DFT results

formula, symmetry, system, theory, remark, result, experiment
FeOCl (iron oxychloride), Pmmn, -, BLYP, it relaxed far from the starting structure, heat of formation -1.14 eV per atom, formation enthalpy -97.65 kcal/mol (298 K)
D022 vanadium trialuminide, -, -, vdW-DF-cx, -, unit cell dimension a 3.751 Å; unit-cell edge length c 8.269 Å, "a = 3.78, c = 8.322 Å (tetragonal)"
spinel tin nitride, -, -, B3LYP, -, mean atomic volume 13.5 Å3/atom, -
alpha-tungsten hexachloride, -, -, DFT (PBE), -, heat of formation -0.93 eV per atom, "formation enthalpy -602.5 kJ/mol, or -0.8921 eV/atom (298 K)"
C11b tungsten disilicide, -, -, r2SCAN+D4, -, heat of formation -0.35 eV per atom, "formation enthalpy -22.4 kcal/mol, or -0.324 eV/atom (tetragonal)"
rock-salt EuS, Fm-3m, -, B3LYP, -, ωTO(Γ) 158 cm-1, "zone-centre TO phonon 178.4 cm⁻¹ (cubic, IR measurement)"
Tl3VS4 (thallium vanadium sulfide), I-43m, -, PBE0, -, theoretical energy band gap 3.62 eV, optical gap 1.8 eV (optical transmittance edge)
AuRbI3, C2/m, -, vdW-DF3-opt2, -, unit cell dimension a 13.201 Å; unit-cell edge length b 7.883 Å; unit-cell edge length c 8.591 Å; angle between the a and c axes 118.26 deg, "a = 13.447, b = 7.873, c = 8.767 Å (single crystal, 200 K, single-crystal X-ray diffraction, on the paper's own axes)"
ScGdS3, Pnma, -, HSE06 hybrid DFT, -, Gd spin magnetic moment ms 6.99 Bohr magnetons, -
SnGa4Ba4Se12, P-421c, -, vdW-DF2, -, theoretical energy band gap 0.90 eV, band gap 2.16 eV (tetragonal)
Cd2SrSb2, P-3m1, structure relaxed with r2SCAN+rVV10, HISS, -, theoretical minimum direct energy gap 0.90 eV, -
TiFe, Pm-3m, -, OFR2, -, isotropic shear modulus 114 GPa; polycrystalline Young's modulus E 289 GPa; Poisson's ratio of a randomly oriented polycrystal 0.271; C11 426 GPa; C12 104 GPa; C13 104 GPa, "C11 310 GPa (B2 (CsCl type), ultrasonic resonance and velocity), C12 86 GPa (B2 (CsCl type), ultrasonic resonance and velocity)"
AuTeI, P21/c, -, vdW-DF3-opt2, -, unit cell dimension a 7.108 Å; unit-cell edge length b 7.644 Å; unit-cell edge length c 7.405 Å; angle between the a and c axes 105.51 deg, "a = 7.313, b = 7.624, c = 7.255 Å (crystal structure determination, on the paper's own axes)"
Au2Er, I4/mmm, -, OFR2, -, mean atomic volume 19.8 Å3/atom, volume 19.94 Å³/atom (diffraction)
TiOCl (titanium(III) oxychloride), Pmmn, -, r2SCAN+D4, -, Ti spin magnetic moment ms 0.65 Bohr magnetons, -
Au2Sc, I4/mmm, -, optB86b-vdW, -, heat of formation -0.86 eV per atom, formation enthalpy -250.2 kJ/mol (high-temperature direct synthesis calorimetry)
pyrite-type osmium disulfide, -, at the r2SCAN geometry, DD-RSH-CAM, "without spin–orbit coupling, which may invert its bands", theoretical energy band gap 0.72 eV, optical gap 2.0 eV (298 K)
YAB (YAB), R32, -, r2SCAN0, -, Debye temperature 809 K, "Debye temperature 820 K (calorimetric, approximate value, from 1.5-25 K data, specific heat)"
inverse spinel copper ferrite, Imma, -, r2SCAN meta-GGA, -, Cu spin magnetic moment ms 0.61 Bohr magnetons; Fe spin magnetic moment ms 3.79 Bohr magnetons, -
HgBaSe2, Pmc21, -, revPBE+D3, -, heat of formation -1.17 eV per atom, -
B1 rubidium chloride, -, -, optB86b-vdW, -, bulk modulus B0 18 GPa, "bulk modulus 15.9 GPa (single crystal, 298 K, from single-crystal elastic constants)"
Magnéli phase V5O9, -, -, r2SCAN+D4, -, V spin magnetic moment ms 1.28 Bohr magnetons, -
FeSb2O4, P42/mbc, -, PBE+U, in its own antiferromagnetic order, total magnetic moment per atom 0.00 μB/atom, -
CuSr2O2Br2, I4/mmm, -, r2SCAN+U+rVV10, -, Cu spin magnetic moment ms 0.58 Bohr magnetons, -